Formula & Symmetry & System & Theory & Remark & Result & measured \\
\hline
RhKF$_{6}$ & R$\bar{3}$m & (11$\bar{2}$0)-oriented surface, t$_{film}$ = 11.3 Å & GGA-PBEsol & - & work function 7.84 eV & - \\
CuSc$_{2}$S & - & (110)-oriented film, thickness t ≈ 10 Å (ordered-cell indices), Lu substitution at the outermost Sc sites & r²SCAN & - & work function 2.98 eV & - \\
AlAgPdHf & F$\bar{4}$3m & aluminum-site tin (SnAl), substituted fraction x = 1/8 & r²SCAN & - & density of states N(E) averaged over approximately E$_{F}$ ± 0.4 eV 0.343 states/eV per atom & - \\
Al$_{4}$GaIr & Fddd & iridium-site iron (FeIr), substituted fraction x = 1/4 & optB86b-vdW & - & density of states N(E) averaged over approximately E$_{F}$ ± 0.4 eV 0.397 states/eV per atom & - \\
RhSr$_{2}$ & Fm$\bar{3}$m & (110)-oriented surface, t$_{film}$ = 10.2 Å & HISS & - & computed bandgap 0.00 eV & - \\
WTaS$_{2}$Se$_{2}$ & - & two-dimensional (2D) nanosheet & LDA (VWN) & - & density of states N(E) averaged over approximately E$_{F}$ ± 0.4 eV 0.479 states/eV per atom & - \\
Ga$_{4}$Ca$_{3}$Si$_{2}$ & C2/m & - & rMS-RPBEl & - & density of states N(E) averaged over approximately E$_{F}$ ± 0.2 eV 0.285 states/eV per atom & - \\
CdZnSSe & P-4m2 & Hg substituting for Zn (next to 4 S), 1 in 8 & HSE12s & - & computed largest energy gap near the Fermi level 2.021 eV; computed energy gap between occupied and unoccupied states 2.021 eV & Cd0.5Zn0.5S0.5Se0.5 (wurtzite, P63mc): band gap = 2.43 eV (film, 300 K, optical transmission) \\
BaCaIrGa & R3m & - & GGA-PBEsol & - & lowest zone-center optical phonon frequency (negative if imaginary) 60.86 1/cm & - \\
Sn$_{2}$Rh & - & (101)-oriented film, thickness ≈ 11 Å, Pb substituted for the outermost Sn & GGA-PBEsol & - & average nearest-neighbor distance 2.701 Å; height difference Δz between the highest and lowest atoms 9.531 Å; nearest-neighbor distance between a substituted site and the rest of the film 2.782 Å & - \\
α-silver gallium oxide & R$\bar{3}$m & silver-site lithium (LiAg), substituted fraction x = 1/7 & LDA & doubtful: it includes the strain energy of another functional's geometry & ΔE$_{sub}$ -2.15 eV & - \\
Sn$_{2}$AgAu & P2$_{1}$/m & (010)-oriented surface, t$_{film}$ = 4.3 Å & BEEF-vdW & doubtful: the k-mesh, or the interpolation on it, may be too coarse & work function 4.50 eV & - \\
CuAgYLa & F$\bar{4}$3m & (110)-oriented surface, t$_{film}$ = 5.1 Å & GGA-PBEsol & - & surface energy γ 0.94 J/m² & - \\
CoHf$_{2}$Ge$_{2}$ & P4/mbm & (100)-oriented surface, t$_{film}$ = 12.4 Å & r²SCAN & - & average nearest-neighbor distance 2.511 Å; height difference between the highest and lowest nuclei in the film 11.76 Å; minimum interatomic distance 2.336 Å & - \\
Ga$_{5}$Ge & Cmmm & (010)-oriented surface, t$_{film}$ = 11.9 Å & GGA-PBEsol & - & work function 4.29 eV & - \\
ScCu4Ga3O8 & P2/m & Cd substituting for Ga (site 3 of 3), 1 in 6 & r²SCAN & - & ΔE$_{sub}$ 2.88 eV & - \\